First-principles data

- MnPd5Si (P4/mmm), +3.6% biaxial strain in the (001) plane: MACE-MPA-0 (machine-learned potential) volume per atom 15.9 Å^3/atom
- monoclinic Al$_5$NbTi$_6$ (P2/m), at 12 GPa: PET-MAD-S 1.6 (machine-learned potential) volume per atom 14.9 Å^3/atom
- trigonal CdSnS$_2$ (P$\bar{3}$m1): B1WC volume per atom 22.0 Å^3/atom
- ScBi (Pm-3m): WC volume per atom 24.7 Å^3/atom
- trigonal RuNiAl$_3$ (P3m1): rSCAN volume per atom 14.5 Å^3/atom
- LaMnNP (P4/nmm), spins alternating (001) planes: DFT (PBEsol) volume per atom 14.5 Å^3/atom
- orthorhombic PdHfSi (Pnma), -1.5% biaxial strain in the (001) plane: DFT (PBEsol) volume per atom 15.5 Å^3/atom; vs measured: unstrained PdHfSi (Pnma): volume = 16.05 Å³/atom (diffraction)
- Ti3Ir2NiZn2Si (Amm2): DFT (PBEsol) volume per atom 14.0 Å^3/atom
- orthorhombic Nb$_2$O$_5$ (Pmma): MACE-MPA-0 (machine-learned potential) volume per atom 13.2 Å^3/atom; vs measured: Nb2O5 (C2/c): volume = 11.91 Å³/atom (diffraction)
- tetragonal CHN, at 2 GPa: MACE-MPA-0+D3(BJ) (machine-learned potential) volume per atom 9.6 Å^3/atom
- cubic Nb (Im$\bar{3}$m): GFN1-xTB (tight binding) volume per atom 19.1 Å^3/atom; vs measured: volume = 17.98 Å³/atom (diffraction)
- cubic In$_7$Cd (Fm$\bar{3}$m): HSE06 hybrid DFT volume per atom 26.2 Å^3/atom
- trigonal Co$_2$Ag$_3$Ru (P3m1): r2SCAN meta-GGA volume per atom 14.7 Å^3/atom
- tetragonal SnCoLa$_5$ (P4/mmm), -3.6% biaxial strain in the (001) plane: DFT-LDA volume per atom 26.2 Å^3/atom
- cubic WSrF$_6$ (Fm$\bar{3}$m), started as I4/m: r2SCAN meta-GGA volume per atom 21.0 Å^3/atom
- Fe3Al2Ga (P-3m1): r2SCAN meta-GGA (remark: doubtful) volume per atom 12.6 Å^3/atom
- cubic ordered Ti$_{0.5}$Zr$_{0.5}$Al$_2$ (F$\bar{4}$3m): PET-OMAD-S (machine-learned potential) volume per atom 16.5 Å^3/atom
- trigonal NbTa$_2$Hf$_9$O$_3$ (P$\bar{3}$m1): r2SCAN meta-GGA volume per atom 17.4 Å^3/atom
- rhombohedral Al$_3$Ga$_3$InAs$_7$ (R3m): DFT (PBEsol) volume per atom 23.5 Å^3/atom
- tetragonal NiCo$_2$Fe (I$\bar{4}$m2), -0.8% biaxial strain in the (001) plane: DFT (PBEsol) volume per atom 10.5 Å^3/atom
- orthorhombic Co$_5$MoCr$_2$ (Cmmm): r2SCAN+rVV10 volume per atom 10.9 Å^3/atom
- cubic Ni$_4$RuHf (F$\bar{4}$3m): DFT (PBEsol) volume per atom 12.3 Å^3/atom
- Ti3MoAl2 (P4/mmm), at 4 GPa: r2SCAN meta-GGA volume per atom 15.6 Å^3/atom
- tetragonal TiZrHfSiSe$_8$ (I$\bar{4}$): AM05 volume per atom 22.1 Å^3/atom